Simulation summary

Hf3CdC in Pm-3m was studied in phonons alone in PBEsol, at 300 K, where its electron mean free path at 300 K equals 5.8 nm.

Within r2SCAN, LiGaAl in I4mm is found to have a width of the energy window where the principal components of Re ε differ in sign of 0.00 eV, a metric chroma (C*) of 5, a L* of 88, an a* (+ red, − green) of 0.00, a b* value of -5 and a minimum principal-axis plasma energy ħω_p,min of 5.48 eV.

Within HSE06+D3, 4H-cadmium iodide is found to have an average volume per atom of 34 A^3/atom. As measured, CdI2 (P3m1) has a volume of 35.47 Å³/atom (diffraction).

CsHgSbSe3 in Cmc21 was studied in HSE06, where its calculated band gap E_g equals 1.6 eV. Experimentally, CsHgSbSe3 (orthorhombic) has a band gap of 1.65 eV.